{"formula": "Mg₄NiO₅", "sg": "C2/m", "xc": "vdW-DF2", "largest single-site spin moment (m_max) [μB]": 1.541}
{"formula": "double perovskite CaF₆He₂Zr", "case": "neutral Zr vacancy, supercell of 40 atoms", "xc": "r2SCAN+D3(BJ)-ATM", "remark": "doubtful: the cell's symmetry or starting geometry may have kept it from a lower structure", "largest single-site spin moment (m_max) [μB]": 0.669}
{"formula": "FePd₆W", "sg": "P4/mmm", "xc": "r²SCAN", "largest single-site spin moment (m_max) [μB]": 3.546}
{"formula": "As₂MnNiSr(100) surface", "sg": "I4̄m2", "case": "4.0 Å thick", "xc": "r²SCAN", "largest single-site spin moment (m_max) [μB]": 3.683}
{"formula": "H2CuSe2O6", "sg": "P21/c", "xc": "r²SCAN", "remark": "not the ground state", "largest single-site spin moment (m_max) [μB]": 0.701}
{"formula": "F₆NiSn₂(101̄0) surface", "sg": "P3̄", "case": "5.1 Å thick", "xc": "HSE06", "largest single-site spin moment (m_max) [μB]": 1.792}
{"formula": "C₄CuN₆", "sg": "P4₂/mnm", "xc": "LDA+U", "largest single-site spin moment (m_max) [μB]": 0.723, "measured": "C4CuN6 (Pnnm): ordered moment = 1.05 μB (powder, for Cu)"}
{"formula": "Al4CO4", "sg": "Cmc21", "case": "Nb substituting for Al (site 3 of 3), 6.25% Nb", "xc": "HSE06", "remark": "doubtful: differences from other cells or methods may come from unequal k-meshes, smearings or other settings", "largest single-site spin moment (m_max) [μB]": 0.877}